{"compound": "tantalum monoarsenide (TaAs)", "space_group": "I4₁md, No. 109", "system": "uniaxial ε_[001] = +1.5%, ε⊥ = 0", "method": "DFT (r2SCAN)", "minimum optical phonon frequency ω_min at the Γ point (imaginary modes negative) [cm⁻¹]": 121.7}
{"compound": "YSc3Al4Pb4", "space_group": "Cm", "method": "DFT-PBEsol", "V/N [A^3/atom]": 22.5}
{"compound": "wurtzite beryllium selenide", "method": "DFT (r2SCAN)", "length of lattice vector a [Å]": 3.643, "c-axis length [Å]": 6.010, "calculated density [g/cm3]": 4.231, "average nearest-neighbor distance [Å]": 2.236, "smallest first-neighbour distance of beryllium [Å]": 2.236, "maximum first-shell Be–neighbour separation r_max [Å]": 2.246, "lab value": "BeSe (sphalerite, F-43m): density = 4.315 g/cm³"}
{"compound": "Zr₂NiAu", "space_group": "P4mm, No. 99", "method": "DFT-PBEsol", "θD^el [K]": 293.6}
{"compound": "α-NbPd₃", "method": "DFT-PBEsol", "DOS near EF (about ±0.2 eV) [states/eV per atom]": 0.468, "mean carrier speed at the Fermi energy [10⁵ m/s]": 4.576}
{"compound": "HfTaAlC", "space_group": "P-6m2", "method": "DFT-PBEsol", "room-temperature resistivity [uOhm cm]": 26.2}
{"compound": "Cu₂SnTe₃", "space_group": "Imm2, No. 44", "system": "(001) plane strained biaxially by +1.6%, remaining dimensions unchanged", "method": "DFT (r2SCAN)", "remark": "without LO-TO splitting", "highest-frequency Γ mode without LO–TO splitting [cm⁻¹]": 176}
{"compound": "Ac2SeSBr2", "space_group": "P-4m2", "method": "LDA (VWN)", "computed band gap [eV]": 2.72}
{"compound": "Hf2Ge", "space_group": "I4/mcm", "system": "+1.5% uniaxial strain along [100]", "method": "WC", "remark": "doubtful", "DOS near EF (about ±0.2 eV) [states/eV per atom]": 0.381}
{"compound": "half-Heusler lithium zinc antimonide", "method": "PBEsol on HSE06 bands + spin-orbit coupling", "300 K electron mobility averaged over x, y and z [cm²/(V s)]": 202.7, "μp at 300 K (isotropic average) [cm²/(V s)]": 423.4}
{"compound": "B2 ruthenium monoaluminide", "space_group": "Pm3̄m, No. 221", "system": "ε_biax = +0.5% in the (110) plane", "method": "DFT-PBEsol", "room-temperature resistivity [uOhm cm]": 6.7, "lab value": "unstrained RuAl (Pm-3m): resistivity = 14.3 μΩ cm (polycrystal, 300 K, van der Pauw)"}
{"compound": "RhCuAl₃", "space_group": "I4mm, No. 107", "method": "mBEEF", "enthalpy of formation [eV/atom]": -0.60}
{"compound": "RbLiSnCl₆", "space_group": "P312, No. 149", "method": "DFT (r2SCAN)", "static dielectric constant ε0": 5.7}
{"compound": "elemental selenium (Se)", "space_group": "R3̄, No. 148", "method": "PET-OMAD-S+D3(BJ) (machine-learned potential)", "remark": "doubtful: it relaxed to a cell whose proportions differ from the given one's by over 8%", "V/N [A^3/atom]": 22.5, "lab value": "volume = 27.51 Å³/atom (diffraction)"}
{"compound": "ZrNbMo", "space_group": "Imma, No. 74", "method": "DFT-PBEsol", "remark": "without LO-TO splitting", "highest-frequency Γ mode without LO–TO splitting [cm⁻¹]": 318}
{"compound": "NaCl-type lanthanum monoxide", "system": "ε_biax = -3% in the (001) plane", "method": "DFT (r2SCAN)", "remark": "doubtful", "basal-plane ρe-ph at 300 K [uOhm cm]": 25.57, "e-ph resistivity at 300 K (I ∥ c) [uOhm cm]": 29.71, "electron-phonon interaction constant lambda": 1.063, "electron mean free path λ (300 K) [nm]": 3.416, "lab value": "unstrained LaO (Fm-3m): electron–phonon coupling constant = 0.68 (polycrystal, by McMillan's formula, McMillan equation); unstrained LaO (NaCl type, Fm-3m): resistivity = 270 μΩ cm (300 K)"}